DFT results

cadmium chromium selenide spinel; PBE0; ε$_{inf}$ 8.53; vs measured: electronic permittivity = 9 (spinel, 79 K)
aluminum antimonide (AlSb), on the r2SCAN+rVV10 structure; r2SCAN with spin-orbit coupling, by independent particles and with the shift to HSE06's gap; ε$_{inf}$ 9.95; vs measured: electronic permittivity = 9.88 (zincblende, 300 K)
rock-salt magnesium sulphide; LDA; ε$_{inf}$ 5.59; vs measured: electronic permittivity = 5.1 (rock salt)
barium nickel fluoride (BaNiF$_{4}$) [Cmc2$_{1}$, orthorhombic]; PBE; ε$_{inf}$ 3.00
rock-salt lithium chloride [Fm$\bar{3}$m, cubic]; B3LYP; ε$_{inf}$ 2.76; vs measured: electronic permittivity = 2.7 (NaCl type, infrared reflectivity oscillator fit)
Bi2Mo2O9 [P21/c]; BLYP; ε$_{inf}$ 4.93
nickel(II) tungstate (NiWO$_{4}$) [P2/c, monoclinic]; PBE; ε$_{inf}$ 8.30
seligmannite CuPbAsS$_{3}$; PBE0; ε$_{inf}$ 7.14
B1 strontium selenide; HSEsol; ε$_{inf}$ 4.76; vs measured: electronic permittivity = 4.9 (rock-salt)
α-potassium nitrate; HSEsol; ε$_{inf}$ 2.04
orthorhombic gadolinium aluminate; PBE0; ε$_{inf}$ 3.90
alpha-tin monoselenide; PBE0; ε$_{inf}$ 12.7; vs measured: electronic permittivity = 16 (single crystal, along c, 295 K, far-infrared reflectance)
celestine (strontium sulfate); PBE0; ε$_{inf}$ 2.58
LMP (LiMnPO$_{4}$) [Pnma, orthorhombic]; RPBE; ε$_{inf}$ 3.16
thenardite (Na2SO4) [Fddd]; PBE; ε$_{inf}$ 2.24
ZnBa$_{2}$Si$_{2}$O$_{7}$ [C2/c, monoclinic]; BLYP; ε$_{inf}$ 3.05
α-copper(I) azide, on the r2SCAN+D4 structure; r2SCAN; ε$_{inf}$ 6.31
rock-salt NaCl [Fm-3m]; B3LYP; ε$_{inf}$ 2.35; vs measured: electronic permittivity = 2.34
NbYbSr$_{2}$O$_{6}$ [P2$_{1}$/c, monoclinic]; HSE06; ε$_{inf}$ 4.05
Bi2ZnB2O7 [Pba2], on the r2SCAN+D4 structure; r2SCAN; ε$_{inf}$ 4.29
neodymium aluminate perovskite [R$\bar{3}$c, rhombohedral]; PBE; ε$_{inf}$ 4.56
FeBaF$_{4}$ [Cmc2$_{1}$, orthorhombic]; BLYP; ε$_{inf}$ 2.68
beryl (Be$_{3}$Al$_{2}$Si$_{6}$O$_{18}$), on the r2SCAN structure; r2SCAN with independent particles and r2SCAN's gap; ε$_{inf}$ 2.46
chalcopyrite zinc tin phosphide; LDA; ε$_{inf}$ 12.7; vs measured: electronic permittivity = 8.08 (chalcopyrite, 300 K)